DFT results

Calculations on Al2BiSbO8 (space group Cmmm) with PBEsol (remark: without LO-TO splitting) yield a top zone-centre optical mode of 756 cm-1.
Calculations on FeB-type zirconium monogermanide with PET-MAD-S 1.6 (machine-learned potential) yield a volume per atom of 18.9 Å3/atom.
Calculations on ZrAuZn2 (space group P4/mmm) with LDA (remark: without LO-TO splitting) yield a top zone-centre optical mode of 229 cm-1.
Calculations on SrAg4Sb2 (space group R-3m) with PBEsol yield a volume per atom of 22.5 Å3/atom. Measurements on it find a volume of 23.19 Å³/atom (295 K, diffraction).
Calculations on Zn5S2SeTe2 (space group Cm) (+2% biaxial strain in the (001) plane, other dimensions held) with HSE06 yield a calculated energy gap of 1.85 eV.
Calculations on La2CdO2 (space group Fmmm) with HSE06 yield a volume per atom of 22.9 Å3/atom.
With HSEsol, we obtain for LaHg3Al (space group I4mm) (+1% biaxial strain in the (001) plane, other dimensions held) a calculated energy gap of 0.00 eV.
Calculations on MgCu2In2S5 (space group Cm) with r2SCAN (remark: without LO-TO splitting) yield a top zone-centre optical mode of 382 cm-1.
With LDA, we obtain for Ti3Zn2In (space group Cmmm) an average DOS within approximately ±0.2 eV of the Fermi level of 1.131 states/eV per atom and a maximum site-projected spin moment of 0.000 μB.
Calculations on AsCl2Br (space group P1) with rVV10 yield an E_form of -0.80 eV/atom.
Calculations on Li3VS3Se (space group R3m) with PBEsol (remark: without LO-TO splitting) yield a top zone-centre optical mode of 521 cm-1.
With PBEsol+SOC, we obtain for FeNi5 (space group P-62m) an average DOS within approximately ±0.2 eV of the Fermi level of 1.084 states/eV per atom, a maximum site-projected spin moment of 2.750 μB and a magnitude of the largest atomic orbital magnetic moment of 0.048 μB.